Simulation summary

- BaCa(BO3)F (P-62m): DD-r2SCANH with spin-orbit coupling energy by which the lowest direct gap exceeds the band gap with the DD-r2SCANH functional 0.00 eV
- InSnSeCl (Cmcm): DFT (r2SCAN) electron effective mass 0.36 m₀
- zircon-type ZrSiO4: DFT (r2SCAN) ω_max(Γ) without LO-TO splitting 1011 1/cm, Raman shift of the strongest line from 700 to 1400 cm⁻¹ 1011 1/cm, absolute Raman efficiency of the dominant line in the 700–1400 cm⁻¹ window 101.4 10⁻⁹ per cm and steradian, total Raman dS/dΩ (non-LO modes, 700–1400 cm⁻¹) 111.1 10⁻⁹ per cm and steradian, area of the most intense Raman band in the 700–1400 cm⁻¹ range as a percentage of the full-spectrum area 33 %; vs experiment: highest zone-centre phonon 1008 cm⁻¹ (zircon, tetragonal, Raman spectroscopy)
- BaAlGeH (P3m1): r2SCAN with independent particles and r2SCAN's gap, at long wavelengths long-wavelength birefringence in the independent-particle approximation 0.381, zero-frequency IPA refractive index n(0) 3.55
- omeiite (OsAs2), temperature: 300: Boltzmann equation in r2SCAN mean κ_lat at T = 300 K obtained by solving the phonon Boltzmann equation with r2SCAN force constants 29.48 W/(m K)
- LuMgCd2 (Fm-3m): DFT (r2SCAN) phonon-limited resistivity at 300 K along the most conductive direction (r2SCAN) 8.57 μΩ cm, ρ_max/ρ_min over crystal directions in r2SCAN 1, r2SCAN electron-phonon resistivity at 77 K in the Ziman approximation 1.74 μΩ cm, temperature coefficient of the phonon-limited resistivity at 300 K in r2SCAN 0.347 % per K, Drude transport lifetime τtr at T = 300 K 17.0 fs, ħω_p (r²SCAN) 5.80 eV
- MgGa2As2Se2S2 (P-3m1), temperature: 300: Boltzmann equation in r2SCAN+rVV10 mean κ_lat at T = 300 K obtained by solving the phonon Boltzmann equation with r2SCAN force constants 17.11 W/(m K), 300 K lattice thermal conductivity (LTC) in the lowest-κ direction from r2SCAN Boltzmann transport calculations 0.77 W/(m K), lattice thermal conductivity anisotropy κ_max/κ_min at 300 K (dispersion-corrected r2SCAN) 32.9, r2SCAN+vdW average phonon linewidth-to-frequency ratio at 300 K 0.9 %, r2SCAN BTE coherent share of κ_lat at 300 K 1 %
- ThCl2 (R-3m): r2SCAN, from the optical spectrum plasma frequency of the conduction electrons 3.34 eV
- gamma′-V2O5: DFT (r2SCAN) D_calc 3.32 g/cm^3, energy relative to competing phases 16 meV atom⁻¹, cohesive energy 5.82 eV per atom; vs experiment: V2O5 (Pmmn): density 3.335 g/cm³; V2O5 (orthorhombic, Pmmn): cohesive energy 3802 kJ/mol (atomization energy at 0 K)
- Na2Ni3S4 (Fmmm): DFT (r2SCAN) D_calc 3.58 g/cm^3, cohesive energy 3.85 eV per atom
- RbHSe (Pmc21): a fit to the RPA's screening (on r2SCAN's bands) inverse screening length μ 1.18 Å⁻¹
- NiAs-type NiBi: DFT-PBEsol net spin moment 0.00 μ_B/atom